Computed values

vdW-DF gives tetragonal PbCd4S5 in #139 a formation energy of -0.69 eV per atom.
DFT-PBEsol predicts that Cu2Ag in P63/mmc has a cell volume per atom of 13.5 Å3/atom.
PET-OMAD-S (machine-learned potential) predicts that monoclinic NbWGe2Si2 in #12 has a Voigt–Reuss–Hill shear modulus of 129.7 GPa, an E_VRH of 311.6 GPa, a ν_VRH of 0.201, a longitudinal sound speed in the polycrystalline material of 6.190 km s⁻¹, a S-wave velocity of the polycrystalline material of 3.786 km s⁻¹ and a θD from the mean sound velocity of 508.9 K.
BEEF-vdW gives rhombohedral MgCd2Zn4Te7 in #160 a calculated direct band gap of 0.879 eV.
PBEsol+SOC predicts that CoSnCl6 in R-3 has a magnetic moment of 0.37 μB per atom.
DFT-r2SCAN predicts that MgTe in I4/m has an incompressibility of 35 GPa.
DFT-HSE06 gives rhombohedral ordered Hg0.25Zn0.75S0.5Se0.5 in #160 (+1% biaxial strain in the (0001) plane) a cell volume per atom of 23.2 Å3/atom.
BLYP predicts that rock salt indium arsenide (at 4 GPa) has a cell volume per atom of 24.2 Å3/atom. As measured, InAs (F-43m) at ambient pressure has a volume of 27.79 Å³/atom (diffraction).